Computed values

TaMoCo<sub>5</sub>Al (space group Amm2, #38), H<sub>i</sub><sup>×</sup> defect, 32-atom supercell, elemental reference states by HSE06 (remark: doubtful: it includes the strain energy of another functional's geometry) => defect formation energy -8.81 eV
In<sub>2</sub>SnO<sub>5</sub> (001) surface (space group Cmcm, #63), 15.7 Å thick layer by HSE06 => electron affinity 4.53 eV
orthorhombic PbZrO<sub>3</sub> by MACE-MPA-0 (machine-learned potential) => ΔE<sub>f</sub> -2.60 eV atom⁻¹
Zr<sub>2</sub>Ti<sub>2</sub>CrN<sub>5</sub> (110) surface (space group I4/mmm, #139), 8.7 Å thick layer by PBEsol => E<sub>surf</sub> 1.35 J/m^2
W3Mo5 (space group Im-3m), neutral Mo vacancy (next to 8 Mo), 32-atom cell by r2SCAN => average outward displacement of the defect's nearest neighbors -0.012 Å, greatest distance moved by any host atom 0.032 Å
PtPd3 (space group I4/mmm) by HSE06 => mean density of states in a window of roughly ±0.4 eV centred on E<sub>F</sub> 1.255 states/eV per atom
Pt3NiO8 (space group R-3m), sheet, 1 layer by rVV10 => VBM depth below vacuum 7.40 eV
Ca<sub>3</sub>Ag<sub>2</sub>Zn<sub>2</sub>P<sub>4</sub> (space group P-3m1, #164), La<sub>Ca</sub> defect (next to 3 Ag, 6 P and 3 Zn), site fraction 1/9 by BEEF-vdW => mean density of states in a window of roughly ±0.4 eV centred on E<sub>F</sub> 0.167 states/eV per atom
Ag3TeS3 (space group P21/m), (001) surface, 8.1 Å film by MS-B86bl => mean density of states in a window of roughly ±0.2 eV centred on E<sub>F</sub> 0.304 states/eV per atom
ordered Ba<sub>0.5</sub>Sr<sub>0.5</sub>Au<sub>3</sub>Ga<sub>2</sub> (space group P6/mmm, #191) by r2SCAN => mixing enthalpy with respect to P6/mmm SrAu<sub>3</sub>Ga<sub>2</sub> and P6/mmm BaAu<sub>3</sub>Ga<sub>2</sub> 5.565 meV/atom
CsH (space group P-6m2, #187), Ba<sub>Cs</sub> defect, site fraction 1/18 by WC => calculated largest E<sub>g</sub> near the Fermi energy 2.452 eV, calculated highest occupied to lowest unoccupied eigenvalue gap 0.000 eV [measured: CsH (Fm-3m): band gap = 4.4 eV (at zero pressure)]
PtBiSe (space group P213), (001) surface, 12.9 Å film by r2SCAN => E<sub>surf</sub> 0.46 J/m^2
Hf3TaS2Te3Se3 (space group Pm) by rVV10 => bulk elastic modulus 33 GPa
ScZrTiAl (100) surface (space group P4/nmm, #129), 4.2 Å thick layer by r2SCAN+SOC => E<sub>surf</sub> 1.50 J/m^2
Yb<sub>2</sub>CN<sub>2</sub>O<sub>2</sub> (space group P-3m1, #164), Si<sub>C</sub> defect, site fraction 1/4 by r2SCAN => substitutional energy 1.91 eV
MnS<sub>5</sub>F (space group P1, #1) by rVV10 (remark: without LO-TO splitting) => ω<sub>max</sub>(Γ) 545 cm^-1
ordered LiTe<sub>0.5</sub>S<sub>1.5</sub> (001) surface (space group P2<sub>1</sub>/c, #14), 7.7 Å thick layer by HSE06 => calculated band gap E<sub>g</sub> 2.04 eV [measured: bulk LiTe0.5S1.5 (P21/c): band gap = 1.95 eV (powder, diffuse reflectance)]
Ta2Ru3Co3 (space group P4mm), neutral Ru vacancy (next to 4 Co, 4 Ru and 4 Ta), 32-atom cell by HSE12 => mean density of states in a window of roughly ±0.4 eV centred on E<sub>F</sub> 0.508 states/eV per atom
Ti6MoWFe4 (space group I4/mmm) by MACE-MPA-0 (machine-learned potential) => ΔE<sub>f</sub> -0.23 eV atom⁻¹
Y<sub>5</sub>CuIn<sub>4</sub> (space group P4/mmm, #123) by PET-OMat-S (machine-learned potential) => C<sub>44</sub> 41.39 GPa, isotropic Poisson ratio (VRH) 0.284, aggregate compressional wave velocity V<sub>P</sub> 3.924 km s⁻¹, transverse acoustic velocity v<sub>T</sub> in polycrystalline form 2.155 km s⁻¹, elastic Debye temperature θ<sub>D</sub> 242.9 K
TiMoSeTe3 (space group C2/m), sheet, 1 layer by TM => calculated band gap E<sub>g</sub> 0.00 eV
CoAu3Cu2Sn6 (space group C2/m) by r2SCAN => a-axis length 13.06 Å, b-axis lattice constant 4.186 Å, c lattice constant 8.918 Å, mass density 10.15 g/cm³, average nearest-neighbor distance 2.628 Å, lattice parameter β (conventional cell) 91.26 degrees
W<sub>4</sub>Mo<sub>3</sub> (11-20) surface (space group R3m, #160), 4.4 Å thick layer by PBEsol => mean density of states in a window of roughly ±0.2 eV centred on E<sub>F</sub> 1.015 states/eV per atom
Ir<sub>3</sub>CuZn<sub>4</sub> (100) surface (space group I4/mmm, #139), 10.5 Å thick layer by rev-vdW-DF2 => work function Φ 5.26 eV